Simulation summary

Within r²SCAN, IrPt2Cu [R-3m] is found to have a resistivity–mean free path product along the worst axis of 14.4 ×10⁻¹⁶ Ω m². Bi2B8O15 (bismuth octaborate) [P21] was studied in HSE06, where its calculated smallest direct band-gap energy Eg,dir equals 6.21 eV, its calculated band gap with SOC equals 5.22 eV and its calculated direct band gap with SOC equals 5.42 eV. AlInMg3 [Pnma] was studied in r²SCAN, where its Bader volume averaged over Mg sites equals 8.7 Å³, its Bader volume averaged over In sites equals 46.0 Å³ and its Bader volume averaged over Al sites equals 32.7 Å³. Within r²SCAN, CuCaO2 [P4/mmm] is found to have a Cu 3d PDOS per atom integrated over occupied states of 9.3, an occupied Cu 3d band center relative to the valence band maximum of -3.04 eV, an O 2p PDOS per atom integrated over occupied states of 5.3 and an occupied O 2p band center relative to the valence band maximum of -3.24 eV. Within r2SCAN+rVV10, C10H13N5O4 [P21] is found to have an average electron effective mass of 17.00 m_e. MnBiRbI6 [P312] was studied in r2SCAN + spin-orbit coupling, where its MAE/V equals 0.033 MJ/m³ and its magnetic anisotropy energy (MAE) equals 0.082 meV per magnetic atom. SrGaSbO [P63mc] was studied in r²SCAN, where its Ga 4s PDOS per atom integrated over occupied states equals 1.0, its occupied Ga 4s band center relative to the valence band maximum equals -6.91 eV, its Ga 4p PDOS per atom integrated over occupied states equals 1.7, its occupied Ga 4p band center relative to the valence band maximum equals -4.32 eV, its Sb 5s PDOS per atom integrated over occupied states equals 1.5 and its occupied Sb 5s band center relative to the valence band maximum equals -9.19 eV. Within r2SCAN+rVV10, AgTlSe [P-6m2] is found to have a volume of 26 Å³/atom. As measured, AgTlSe (Pnma) has a volume of 25.11 Å³/atom (diffraction). Within r²SCAN, InVTiC [P-6m2] is found to have a R at λ = 450 nm of 49 %, a R at λ = 550 nm of 51 %, a R at λ = 633 nm of 48 % and a R at λ = 650 nm of 49 %. Within r2SCAN+rVV10, Ag8Se6S [Pm-3] is found to have a mean Bader charge on silver atoms of 0.34 e, a mean Bader charge on selenium atoms of -0.33 e and a mean Bader charge on sulfur atoms of -0.76 e. Within r2SCAN+rVV10, TaBS [P-3m1] is found to have a g(EF) of 0.16 per eV per atom. Rb2SiCl6 [Fm-3m] was studied in r2SCAN+rVV10, where its average electron effective mass equals 0.57 m_e.